First-principles data

Rb₆PAs in #187 / PBE / formation energy from the elements: -0.21 eV atom⁻¹
GeSi3C4 in P3m1, -0.75% uniaxial strain along [0001] / PET-OMat-S+D3(BJ) (machine-learned potential) / energy relative to the unstrained structure: 1.035 meV per atom / stress along the uniaxial loading direction (positive for tension): -4.000 GPa
Pb₃Ti₂SnO₉ in #99, -0.8% (001) biaxial strain / PBEsol / calculated electronic band gap: 1.61 eV
MnFe₂Pt in #25 / r²SCAN / DOS within ~0.2 eV of EF: 0.633 states/eV per atom / spin polarization near EF: -53.73 % / highest spin moment of any atom: 3.725 Bohr magnetons
Li3NbS4 in P-43m / PBEsol (remark: without LO-TO splitting) / highest-frequency Γ mode without LO–TO splitting: 483 cm^-1
2H-SiC in P63mc, started as wurtzite / revPBE / stiffness matrix element C33: 536.8 GPa / stiffness matrix element C44: 156.6 GPa / total energy with respect to the P63mc structure: 5.29 meV per atom
Cs4IrPtF12 in P-3m1 / SevenNet-l3i5 (machine-learned potential) (remark: without LO-TO splitting) / highest-frequency Γ mode without LO–TO splitting: 540 cm^-1
YScN2 in P2/m / PBE / atomic volume: 13.2 Å³ per atom
WMoS₃Se in #156 / LDA+SOC / calculated electronic band gap: 0.60 eV
Mg₂PBr in #187 / HSE06@PBE / calculated electronic band gap: 1.63 eV
Zn2SSe in P3m1 / HSE06@PBE / calculated electronic band gap: 2.54 eV
SiO₂ in #139, uniaxial [100] strain of -2% / PBEsol / calculated minimum direct band gap: 5.463 eV [observed: unstrained SiO2 (P42/mnm): optical gap 8.75 eV (single crystal, 290 K, optical absorption threshold)]
NaAuO in Cmme / SCAN / calculated electronic band gap: 2.07 eV
NbSi₃C₂Ge₂ in #156 / PBEsol / DOS within ~0.2 eV of EF: 0.275 states/eV per atom
Zn₂FeSi in #225 / SevenNet-l3i5 (machine-learned potential) (remark: not the ground state) / stiffness matrix element C11: 55.32 GPa / stiffness matrix element C12: 101.6 GPa / stiffness matrix element C44: 35.70 GPa
BaCaHf₂O₆ in #6 / MACE-MPA-0 (machine-learned potential) (remark: doubtful; without LO-TO splitting) / highest-frequency Γ mode without LO–TO splitting: 767 cm^-1
WTiS₂Se₂ in #156 / r2SCAN+rVV10 / DOS within ~0.2 eV of EF: 0.297 states/eV per atom
HfTi₃O₈ in #6, +2% equibiaxial strain in (001), other strain components zero / SCAN / direction-averaged hole mass mh (harmonic mean): 2.401 m₀
Pb₂ZrTiO₆ in #107, uniaxial [001] strain of +1.6% / PBEsol (remark: without LO-TO splitting) / highest-frequency Γ mode without LO–TO splitting: 796 cm^-1
CaPt₂Al₉ in #191, +2% (0001) biaxial strain / PBE / DOS within ~0.4 eV of EF: 0.375 states/eV per atom / energy relative to the unstrained structure: 8.411 meV per atom / ⟨σ∥⟩ (tension positive): 2.980 GPa
LaYHf₂O₇ in #74, -0.5% (100) biaxial strain / PBEsol / unit-cell edge length a: 7.477 angstrom / b lattice parameter: 7.413 angstrom / c: 10.50 angstrom / calculated density: 7.952 g cm⁻³ / average nearest-neighbor distance: 2.113 angstrom / d_min(O–first shell): 2.055 angstrom
SrNi₂Ge₂ in #139 / MACE-MPA-0 (machine-learned potential) / atomic volume: 18.1 Å³ per atom
Hf2ZrNiSi4 in Pm / LDA / calculated electronic band gap: 0.00 eV
Lu₂TaNbO₈ in #71, +2.4% strain along [001], no Poisson relaxation / r²SCAN / energy relative to the unstrained structure: 6.402 meV per atom / stress along the uniaxial loading direction (positive for tension): 7.089 GPa